tetragonal KVO2 (space group P4/mmm) | MACE-MPA-0 (machine-learned potential) | volume 13 Å³/atom
monoclinic TaMo7 (space group C2/m), under 16 GPa | EAM (force field) | volume 15 Å³/atom
orthorhombic Sr4In2PN (space group Amm2), [100] axis strained uniaxially by -1% | PBE | volume 30 Å³/atom
trigonal GeSi3C3Sn (space group P3m1), under 1.5 GPa | r2SCAN+rVV10 | volume 14 Å³/atom
Th2S3-type Ti2O3 | GFN1-xTB (tight binding) | volume 9 Å³/atom; vs lab value: Ti2O3 (R-3c): volume = 10.44 Å³/atom (diffraction)
Ba3C (space group P63/mcm), +1% biaxial strain in the (0001) plane | PET-OMat-S (machine-learned potential) | volume 49 Å³/atom
orthorhombic IrGe (space group Pnma), biaxially strained by -1% in the (001) plane | PBEsol | volume 15 Å³/atom; vs lab value: unstrained IrGe (Pnma): volume = 15.37 Å³/atom (diffraction)
monoclinic FeNiO2 (space group C2/m) | revPBE | volume 10 Å³/atom
cubic ZrO2 (space group Fm-3m) | LDA | volume 11 Å³/atom; vs lab value: volume = 10.99 Å³/atom (diffraction)
hexagonal TiAl (space group P-6m2), biaxially strained by +2% in the (0001) plane | EAM (force field) | volume 17 Å³/atom
HgAl5 (space group P-6m2) | PET-OMAD-S (machine-learned potential) | volume 18 Å³/atom
tetragonal LaScNb2O8 (space group I-4), [001] axis strained uniaxially by -1.5% | PBEsol | volume 12 Å³/atom
2H-SiC (space group P6_3mc), [11-20] axis strained uniaxially by -1.5% | Tersoff (force field) | volume 10 Å³/atom; vs lab value: unstrained SiC (P63mc): volume = 10.34 Å³/atom (diffraction)
cubic ordered AlSb0.75As0.25 (space group P-43m) | PBEsol | volume 27 Å³/atom
orthorhombic Co4Ni3Cu (space group Pmmm) | LDA | volume 10 Å³/atom
ScB7N8 (space group Cm) | GFN1-xTB (tight binding) | volume 9 Å³/atom